Calculated properties

| formula | symmetry | system | method | remark | result | lab value |
|---|---|---|---|---|---|---|
| FeNiTi2O6 | R3, #146 | - | PET-OMat-S (machine-learned potential) | - | elastic stiffness c44 51.28 GPa; VRH Poisson's ratio 0.332; isotropic aggregate V_P 7.206 km/s; speed of sound (shear waves, polycrystal) 3.615 km/s; Θ_D (elastic) 548.9 K | - |
| L10 FePt | P4/mmm | - | r²SCAN | - | D(E) averaged from about 0.2 eV below to about 0.2 eV above E_F 0.613 states/eV per atom; spin polarization ratio near the Fermi energy -54.70 %; maximum spin magnetic moment on a single atom 3.239 μ_B | ordered moment 2.8 μB (for Fe, by neutron diffraction, on a bulk sample) |
| GaB3N2As2 | Pmm2, #25 | - | rev-vdW-DF2 | - | formation energy from the elements 0.13 eV atom⁻¹ | - |
| Ge2Sn3Si3 | R3m | at 1 GPa | GGA-PBEsol | - | DOS(E_F) 0.037 states/eV per atom | - |
| AuBiS2 | P3m1 | - | PBE+D3(BJ) | - | theoretical energy band gap 0.00 eV | - |
| In2ClI | Amm2 | - | LDA (VWN) | - | CBM effective mass 0.24 mₑ | - |
| CsCNS | Pnma, #62 | ε_biax = -1% in the (001) plane | GGA-PBEsol | doubtful | hole conductivity effective mass (directional harmonic mean) 4.117 mₑ | - |
| ordered FeGe0.5Si0.5 | P-6m2, #187 | - | WC | - | D(E) averaged from about 0.4 eV below to about 0.4 eV above E_F 0.766 states/eV per atom; spin polarization ratio near the Fermi energy -57.14 %; maximum spin magnetic moment on a single atom 1.222 μ_B | - |
| SnCP2H5I3 | Amm2 | - | GGA-PBE | - | formation energy from the elements 0.01 eV atom⁻¹ | - |
| CdMg2Bi2 | P-3m1, #164 | - | PET-OMat-S (machine-learned potential) | - | formation energy from the elements -0.06 eV atom⁻¹ | - |
| romarchite (SnO) | - | - | rev-vdW-DF2 | - | theoretical minimum direct band gap 2.043 eV | smallest direct gap 2.27 eV |
| HfTiSi4 | Amm2 | - | GGA-PBE | - | volume per atom 15.4 A^3/atom | - |
| InAlPSb | P3m1, #156 | ε_biax = -1% in the (10-10) plane | PW91 | - | volume per atom 28.1 A^3/atom | - |
| Na2Si2O5 | I41/a, #88 | - | GGA-PBEsol | - | formation energy from the elements -2.52 eV atom⁻¹ | Na2Si2O5 (phase not stated): formation enthalpy -2410 kJ/mol, or -2.7758 eV/atom (298 K) |
| Y3InP4 | Pm-3m | - | r²SCAN | - | formation energy from the elements -1.37 eV atom⁻¹ | - |
| InAl3P2As2 | Pm, #6 | - | HSE | - | theoretical minimum direct band gap 1.821 eV | - |
| wurtzite InP | - | - | MACE-MPA-0+D3(BJ) (machine-learned potential) | - | elastic stiffness c44 25.90 GPa; VRH Poisson's ratio 0.320; Vickers hardness H_V from an empirical formula 4.221 GPa; isotropic aggregate V_P 4.752 km/s; speed of sound (shear waves, polycrystal) 2.445 km/s; Θ_D (elastic) 275.6 K | InP (F-43m): Poisson's ratio 0.36, microindentation hardness 4.3 GPa (300 K), longitudinal speed of sound 4.99 km/s, transverse speed of sound 3.1 km/s, Debye temperature 321 K |
| ordered AlSb0.25As0.75 | P-43m, #215 | ε_biax = -0.75% in the (001) plane | MACE-MPA-0+D3(BJ) (machine-learned potential) | - | strain energy per atom 0.724 meV/atom; mean in-plane normal stress in the tension-positive convention -0.652 GPa | - |
| AlBN2 | R3m, #160 | ε = +1% along [0001], all other strain components zero | GGA-PBEsol | - | lowest zone-center optical phonon frequency (negative if imaginary) 301.2 cm-1; mean high-frequency relative permittivity 4.913; directionally averaged long-wavelength refractive index 2.217; Δn (n_e − n_o) 0.001 | - |
| CoPt2Cu2 | R3m, #160 | - | PET-OMat-S (machine-learned potential) | - | formation energy from the elements -0.06 eV atom⁻¹ | - |
| AuCu3-type YIn3 | Pm-3m, #221 | - | SevenNet-0 (machine-learned potential) | - | compression modulus 52 GPa | - |
| InGaAlSb3 | Imm2 | -1% biaxial strain in the (100) plane | GGA-PBE | - | volume per atom 31.7 A^3/atom | - |
| PbGe2Se3 | P-3m1, #164 | ε_biax = +0.8% in the (0001) plane | DFT-LDA | - | strain energy per atom 0.963 meV/atom; mean in-plane normal stress in the tension-positive convention 0.835 GPa | - |
| Pd2PSb2I | P21 | - | r²SCAN | - | volume per atom 22.5 A^3/atom | - |
| SnP | P-3m1, #164 | - | GGA-PBEsol | - | formation energy from the elements -0.01 eV atom⁻¹ | - |
| Ba2AgSi3 | Fddd, #70 | uniaxial [001] strain of +2.4% | GGA-PBE | - | strain energy per atom 3.445 meV/atom; uniaxial stress σ (positive in tension) 1.728 GPa | - |
| hcp Cu | P63/mmc | +1% biaxial strain in the (0001) plane | GGA-PBEsol | - | D(E) averaged from about 0.2 eV below to about 0.2 eV above E_F 0.323 states/eV per atom; average band velocity magnitude at E_F 9.975 10⁵ m/s; strain energy per atom 2.215 meV/atom; mean in-plane normal stress in the tension-positive convention 3.007 GPa | - |
| Cs2LiGaH4F2 | C2/m, #12 | - | PBE+D4 | doubtful | hole conductivity effective mass (directional harmonic mean) 0.966 mₑ | - |
| TiSi3Ge4 | P-43m, #215 | - | GGA-PBEsol | - | compression modulus 74 GPa | - |
| Ga3In3As2Sb4 | Cm, #8 | - | SCAN | doubtful: it includes the strain energy of another functional's geometry | formation energy from the elements -0.19 eV atom⁻¹ | - |
| AuSbTeSe | R3m, #160 | - | PET-OMAD-S (machine-learned potential) | - | elastic stiffness c44 29.17 GPa; VRH Poisson's ratio 0.367; isotropic aggregate V_P 3.445 km/s; speed of sound (shear waves, polycrystal) 1.579 km/s; Θ_D (elastic) 183.1 K | - |
| GaAl2PAs2 | P3m1, #156 | uniaxial [0001] strain of +1% | GGA-PBEsol | - | strain energy per atom 0.864 meV/atom; uniaxial stress σ (positive in tension) 1.333 GPa | - |